Formula  Space group  Case  Theory  Remark  net magnetization [μB per atom]  experiment
Fe3 Ge1  #225  +2% biaxial strain in the (110) plane  DFT (LDA)  -  1.3  unstrained Fe3 Ge1 (Fm-3m): saturation moment per atom = 1.323 μB (saturation magnetisation)
Sn2 V1  #180  -  DFT-r2SCAN  -  0.3  -
Co2 Pt1 W1  #119  spins alternating (100) planes  OFR2  -  0.0  -
C14H24N2NiO15P4  #15  at 1 GPa  DFT-r2SCAN  -  0.0  -
Ba1 Co2 O6 Pb1  #187  spins ferromagnetic  DFT-r2SCAN  -  0.2  -
NbRuCoGa  F-43m  on the lattice of NbRuCoAl  DFT-r2SCAN  -  0.3  -
Co6 Pd1 Pt1 Zr8  #10  -  TM  -  0.4  -
Cr1 F4 Li2  #12  -  DFT-PBEsol  -  0.0  -
Cu7 Nb1  #225  +1.6% biaxial strain in the (001) plane  DFT-r2SCAN  doubtful  0.2  -
Cr1 Mn1 Pt6  #123  -  r2SCAN-L  -  0.9  -
Ni4 Pt1 Rh5  #156  -3.6% uniaxial strain along [0001], other dimensions held  HSE12  doubtful: the cells may be in different spin or electronic states, so their differences needn't come from the stated change  1.0  -
Ca2YRuO6  C2/m  -  DFT-HSE06  not the ground state  0.3  -
Fe5 Ir1  #65  at 5 GPa  DFT-r2SCAN  -  2.4  -
Co6 Mo1 Nb1  #123  -  DFT (LDA)  -  0.4  -
C1 Gd2  #166  -  PBEsol+U  -  5.1  saturation moment per atom = 5.2 μB (anti-CdCl2-type layered rhombohedral, single crystal, 2 K, vibrating sample magnetometry)
CaLa2RhO6  R-3  -2.25% biaxial strain in the (0001) plane, other dimensions held  DFT-HSE06  -  0.1  -